At the r2SCAN+D4 level, BeZn₃TeS₃ (#160) shows a volume per atom of 20.0 Å³/atom.
According to DFT-HSE06, ε-Ag3Sn (Pmmn) has a volume per atom of 19.1 Å³/atom. In experiments on Ag3Sn (Pmmn), the volume is 18.49 Å³/atom (diffraction).